## C3S8 (#2), 1.5 GPa
r2SCAN+D3(BJ) results
longest distance from C to its first shell of neighbours: 1.728 Å
change in volume: -8.397 %

## Cs2HfCl4Br2 (C2/m)
HSE06 results
theoretical band gap: 5.0 eV

## TiWAs2 (#26)
PET-OMat-S (machine-learned potential) results
shear modulus (Hill average): 82.81 GPa
Young's modulus (Hill average): 208.0 GPa
Poisson's ratio (Hill average): 0.256
longitudinal speed of sound in a polycrystal: 5.187 km/s
transverse speed of sound in a polycrystal: 2.971 km/s
elastic Debye temperature: 383.1 K

## Sc5InGaN7 (#160)
PET-OMat-S (machine-learned potential) results
bulk modulus: 190 GPa

## SrCuO2 (#65), same cell size and shape as SrAgO2
r2SCAN results
mean distance to the nearest neighbour: 2.109 Å
mean distance from the Cu site to its first shell of neighbours: 1.991 Å

## NbVRu4Zn2 (#123)
LAK results
density of states within about 0.2 eV of the Fermi level: 0.534 states/eV per atom

## palmierite-type strontium orthovanadate
HSE06 results
mean electron mass: 1.86 m_e

## LaGa2 (#191)
HSE06 results
volume: 24 Å³/atom
expt.: volume 23.72 Å³/atom (293 K, diffraction)

## Y3Mn3Zn2N2 (#166)
PET-OMat-S (machine-learned potential) results
remark: without LO-TO splitting
top optical phonon: 483 cm-1

## Mo2W2S7Te (#156)
rev-vdW-DF2 results
volume: 19 Å³/atom

## ZrRuFeSn (F-43m)
optPBE-vdW results
volume: 16 Å³/atom

## Ni2SnSb (#187), +2.25% biaxial strain in (11-20), no Poisson relaxation
PBEsol+DMFT results
largest lasting moment of a d shell in the paramagnet: 0.052 μB
largest instantaneous moment of a d shell: 0.971 μB
mass enhancement of the quasiparticles: 1.266

## Cd4MnPd5 (#123), spins antiparallel between neighbouring (001) planes
PBEsol results
net moment: 0.0 μB/atom

## TiPdCuIn (#216)
r2SCAN results
density of states within about 0.2 eV of the Fermi level: 0.485 states/eV per atom
mean Fermi velocity: 3.531 10⁵ m/s
shear modulus (Hill average): 37.35 GPa
Young's modulus (Hill average): 103.3 GPa
elastic constant C11: 161.2 GPa
elastic constant C12: 139.1 GPa

## UAsTe (#129), +4.5% biaxial strain in (001), no Poisson relaxation
PBEsol results
mean distance to the nearest neighbour: 3.065 Å
shortest distance from As to its first shell of neighbours: 3.006 Å
longest distance from As to its first shell of neighbours: 3.009 Å

## Fe3Al2Ge (#164), same cell size and shape as Fe3Al2Si
PBEsol+DMFT results
largest lasting moment of a d shell in the paramagnet: 0.327 μB
largest instantaneous moment of a d shell: 1.641 μB
mass enhancement of the quasiparticles: 1.456